- C14H16N2O6 [#2], at 8 gigapascals: PET-MAD-S 1.6+D3(BJ) (machine-learned potential) volume 6.7 Å³ per atom [experimental value: C14H16N2O6 (P-1) at ambient pressure: volume = 9.51 Å³/atom (298 K, diffraction)]
- CdO [Fm-3m], -3% uniaxial strain along [001]: SCAN density of states within about 0.2 eV of the Fermi level 0.064 states/eV per atom, energy relative to the unstrained cell 5.761 meV/atom, uniaxial stress, positive in tension -4.853 GPa
- As3 Bi1 Se6 [#11]: DFT (r2SCAN) mean electron mass 0.24 electron masses
- Ca2 O5 Pd3 [#65], at 15 gigapascals: DFT (r2SCAN) lattice constant a 3.995 Å, lattice constant b 19.63 Å, lattice constant c 2.926 Å, density 6.937 g/cm³, mean distance to the nearest neighbour 2.064 Å, mean distance from the Ca site to its 8 nearest neighbours 2.435 Å
- C3 F6 [#2], at 2 gigapascals: HSE06+D3(BJ) (remark: without LO-TO splitting) top optical phonon 1867 cm⁻¹
- Ag2 Cu1 O4 P1 [#1], -1.6% uniaxial strain parallel to [001]: DFT-PBEsol volume 12.4 Å³ per atom
- La5CoSn [P4/mmm]: revTPSS volume 28.5 Å³ per atom
- Pd2 Ru3 Ta3 [#47], (100) biaxial strain, ε = -0.75%: DFT (r2SCAN) density of states within about 0.2 eV of the Fermi level 0.695 states/eV per atom, energy relative to the unstrained cell 2.100 meV/atom, mean in-plane stress, positive in tension -2.890 GPa
- As2 O8 Pb1 Ti1 [#12]: WC (remark: doubtful) mean electron mass 1.16 electron masses
- Fe5 Ga4 Mn1 [#123]: OFR2 net moment 0.46 μB per atom
- Mg2 Se4 Te1 Zn3 [#44]: DFT-PBEsol energy of formation -0.80 eV per atom
- Au5 Fe1 Mn1 Pt1 [#25]: SOGGA energy of formation 0.05 eV per atom
- Nb2 Pd1 Ta8 [#12]: DFT-PBEsol computed band gap 0.00 eV
- Al1 Mn3 Ta2 [#65], (001) biaxial strain, ε = +1.2%: DFT-PBEsol net moment 0.30 μB per atom
- NiTa2Ge2 [C2/m]: MACE-MPA-0 (machine-learned potential) volume 15.2 Å³ per atom
- Ag2 Ca1 [#74], (001) biaxial strain, ε = +2%: DFT (r2SCAN) (remark: doubtful: the k-mesh, or the interpolation on it, may be too coarse) density of states within about 0.2 eV of the Fermi level 0.379 states/eV per atom
- chalcopyrite zinc tin arsenide, +2.4% [110] uniaxial strain, lateral dimensions fixed: DFT (r2SCAN) energy relative to the unstrained cell 4.977 meV/atom, uniaxial stress, positive in tension 2.627 GPa
- perovskite-type CeRh3B: DFT-PBEsol bulk modulus 207 GPa
- Cu1 Mg1 Rb1 Te2 [#119]: AM05 bulk modulus 22 GPa
- Hg1 Pb5 Se6 [#12], (001) biaxial strain, ε = +1.5%: HLE17 computed band gap 0.73 eV
- Fe1 Mg1 Pd1 Pt1 [#51], ordering with Pmma symmetry, 75% of pairs unlike: DFT-PBEsol volume 14.4 Å³ per atom
- Cd1 Hg1 S1 Te1 [#160], (0001) biaxial strain, ε = +1%: rev-vdW-DF2 volume 31.7 Å³ per atom
- Pd1 S1 Sn1 [#29]: BEEF-vdW volume 20.6 Å³ per atom
- Be2 S3 Zn1 [#9]: hybrid DFT (HSE06) energy of formation -1.08 eV per atom